| Formula | Symmetry | Theory | Volume [Å³ per atom] | observed |
|---|---|---|---|---|
| rhombohedral barium cobalt rhodium oxide (Ba3Co8Rh2O17) | R-3m | DFT (r2SCAN) | 11 | - |
| tetragonal BaAg2GeS4 | I-42m | r2SCAN+rVV10 | 23 | volume = 23.36 Å³/atom (diffraction) |
| tetragonal hafnium palladium silicide (HfPd5Si) | P4/mmm | DFT (r2SCAN) | 16 | - |
| NaCu2O2 | Pnma | DFT (r2SCAN) | 12 | - |
| orthorhombic lanthanum cobalt oxide (LaCoO3) | Pnma | DFT (r2SCAN) | 11 | LaCoO3 (Pm-3m): volume = 11.15 Å³/atom (diffraction) |
| triclinic yttrium scandium indium oxide (Y8Sc7InO24) | P-1 | r2SCAN0 | 12 | - |
| rhombohedral Sb2TeSe2 | R3m | rev-vdW-DF2 | 29 | volume = 28.79 Å³/atom (diffraction) |
| monoclinic magnesium hafnium nitride (MgHf5N6) | C2/m | DFT (r2SCAN) | 11 | - |
| Cs2CdSe2 | Ibam | rev-vdW-DF2 | 38 | - |
| orthorhombic zirconium beryllium nitride (Zr4BeN2) | Cmcm | DFT (r2SCAN) | 15 | - |
| RaAl2O4 | P6322 | r2SCAN+rVV10 | 15 | - |
| ScIn2Se4 | R-3m | DFT (r2SCAN) | 28 | - |
| tetragonal intermetallic Ta2Pd9Ag | I4/mmm | DFT (r2SCAN) | 15 | - |
| tetragonal Ga2SiTe | I-42d | r2SCAN+rVV10 | 26 | - |
| V6FeGa | Pm-3 | DFT (r2SCAN) | 13 | - |
| tetragonal palladium copper antimonide (Pd5Cu2Sb) | I4/mmm | DFT (r2SCAN) | 15 | - |